FeCoPtNi (space group Pmmm)
functional: PET-OMat-S (machine-learned potential)
G$_{H}$: 96.27 GPa
aggregate Young's modulus Y (VRH): 244.8 GPa
Poisson's ratio from the Hill-averaged bulk and shear moduli: 0.271
longitudinal wave velocity of the polycrystalline aggregate: 4.985 km s⁻¹
polycrystalline shear wave velocity: 2.792 km s⁻¹
θ$_{D}$ from elastic constants: 399.9 K

triclinic C$_{32}$H$_{26}$N$_{2}$O$_{4}$ (space group P-1)
functional: rVV10
G$_{H}$: 5.02 GPa
aggregate Young's modulus Y (VRH): 13.65 GPa
Poisson's ratio from the Hill-averaged bulk and shear moduli: 0.360

trigonal GeSn$_{11}$ (space group P31m)
functional: GFN1-xTB (tight binding)
G$_{H}$: 19.81 GPa
aggregate Young's modulus Y (VRH): 53.51 GPa
elastic tensor component C$_{11}$: 87.54 GPa
elastic tensor component C$_{12}$: 47.42 GPa
elastic tensor component C$_{13}$: 42.90 GPa
elastic tensor component C$_{33}$: 95.42 GPa

tetragonal Zn$_{2}$STe (space group I-42d)
functional: MACE-MPA-0 (machine-learned potential)
G$_{H}$: 25.68 GPa
aggregate Young's modulus Y (VRH): 66.34 GPa
elastic tensor component C$_{11}$: 78.71 GPa
elastic tensor component C$_{12}$: 43.38 GPa
elastic tensor component C$_{13}$: 42.63 GPa
elastic tensor component C$_{33}$: 65.05 GPa

face-centered cubic tungsten
functional: EAM (force field)
remark: doubtful: the cell is unstable against strain in DFT
G$_{H}$: 69.49 GPa
aggregate Young's modulus Y (VRH): 183.1 GPa
elastic tensor component C$_{11}$: 219.8 GPa
elastic tensor component C$_{12}$: 140.5 GPa
elastic tensor component C$_{44}$: 101.2 GPa
Poisson's ratio from the Hill-averaged bulk and shear moduli: 0.317
measured: W (Im-3m): shear modulus 150 GPa, Young's modulus 410 GPa (wire), Poisson's ratio 0.28 (polycrystal, 295 K)

tetragonal GeSnTe$_{2}$ (space group P4/mmm)
functional: PBEsol
G$_{H}$: 36.06 GPa
aggregate Young's modulus Y (VRH): 87.56 GPa
elastic tensor component C$_{11}$: 96.82 GPa
elastic tensor component C$_{12}$: 55.18 GPa
elastic tensor component C$_{13}$: 0.71 GPa
elastic tensor component C$_{33}$: 152.6 GPa

trigonal Ti$_{3}$Co$_{3}$Cu$_{4}$ (space group P3m1)
functional: EAM (force field)
remark: doubtful: it relaxed to a cell whose proportions differ from the given one's by over 8%
G$_{H}$: 34.04 GPa
aggregate Young's modulus Y (VRH): 91.92 GPa
elastic tensor component C$_{11}$: 143.0 GPa
elastic tensor component C$_{12}$: 97.05 GPa
elastic tensor component C$_{13}$: 61.24 GPa
elastic tensor component C$_{33}$: 195.9 GPa

monoclinic C$_{14}$H$_{20}$AgF$_{12}$N$_{2}$O$_{2}$ (space group P2/c)
functional: SevenNet-l3i5+D3(BJ) (machine-learned potential)
G$_{H}$: 3.48 GPa
aggregate Young's modulus Y (VRH): 8.90 GPa
Poisson's ratio from the Hill-averaged bulk and shear moduli: 0.278

orthorhombic MnNi$_{8}$Pt$_{2}$Pd (space group Amm2)
functional: MACE-MPA-0 (machine-learned potential)
G$_{H}$: 92.41 GPa
aggregate Young's modulus Y (VRH): 239.7 GPa
Poisson's ratio from the Hill-averaged bulk and shear moduli: 0.297
longitudinal wave velocity of the polycrystalline aggregate: 5.292 km s⁻¹
polycrystalline shear wave velocity: 2.846 km s⁻¹
θ$_{D}$ from elastic constants: 408.9 K

tetragonal BaCoSn$_{3}$ (space group I4mm)
functional: SevenNet-l3i5 (machine-learned potential)
G$_{H}$: 16.78 GPa
aggregate Young's modulus Y (VRH): 45.95 GPa
elastic tensor component C$_{11}$: 81.02 GPa
elastic tensor component C$_{12}$: 40.27 GPa
elastic tensor component C$_{13}$: 49.80 GPa
elastic tensor component C$_{33}$: 88.38 GPa

CoNiFe6 (space group Cmmm)
functional: PET-OMat-S (machine-learned potential)
G$_{H}$: 63.42 GPa
aggregate Young's modulus Y (VRH): 167.5 GPa
Poisson's ratio from the Hill-averaged bulk and shear moduli: 0.321
longitudinal wave velocity of the polycrystalline aggregate: 5.409 km s⁻¹
polycrystalline shear wave velocity: 2.779 km s⁻¹
θ$_{D}$ from elastic constants: 411.2 K

trigonal Be$_{3}$ZnS$_{2}$Te$_{2}$ (space group P3m1)
functional: SevenNet-0 (machine-learned potential)
G$_{H}$: 15.75 GPa
aggregate Young's modulus Y (VRH): 43.30 GPa
elastic tensor component C$_{11}$: 69.23 GPa
elastic tensor component C$_{12}$: 47.78 GPa
elastic tensor component C$_{13}$: 45.42 GPa
elastic tensor component C$_{33}$: 113.0 GPa

trigonal RbCs$_{5}$As$_{2}$ (space group P3m1)
functional: r²SCAN
G$_{H}$: 3.19 GPa
aggregate Young's modulus Y (VRH): 8.73 GPa
elastic tensor component C$_{11}$: 15.64 GPa
elastic tensor component C$_{12}$: 12.16 GPa
elastic tensor component C$_{13}$: 4.14 GPa
elastic tensor component C$_{33}$: 27.25 GPa

tetragonal Ta$_{2}$NbMo$_{3}$ (space group I4/mmm), I4/mmm order with 67% unlike pairs
functional: PET-OMat-S (machine-learned potential)
G$_{H}$: 57.79 GPa
aggregate Young's modulus Y (VRH): 159.3 GPa
maximum phonon frequency at Γ (simulation cell): 238.0 cm^-1
E − E(P4/mmm ordering): 0.740 meV per atom
Poisson's ratio from the Hill-averaged bulk and shear moduli: 0.379
longitudinal wave velocity of the polycrystalline aggregate: 4.928 km s⁻¹

Zn4SSeTe2 (space group P-4m2)
functional: Stillinger-Weber (force field)
G$_{H}$: 32.82 GPa
aggregate Young's modulus Y (VRH): 86.87 GPa
elastic tensor component C$_{11}$: 142.2 GPa
elastic tensor component C$_{12}$: 52.81 GPa
elastic tensor component C$_{13}$: 62.54 GPa
elastic tensor component C$_{33}$: 103.2 GPa

monoclinic Pd$_{5}$Mg (space group C2/m)
functional: PET-OMat-S (machine-learned potential)
G$_{H}$: 45.24 GPa
aggregate Young's modulus Y (VRH): 122.4 GPa
Poisson's ratio from the Hill-averaged bulk and shear moduli: 0.352
longitudinal wave velocity of the polycrystalline aggregate: 4.470 km s⁻¹
polycrystalline shear wave velocity: 2.135 km s⁻¹
θ$_{D}$ from elastic constants: 286.6 K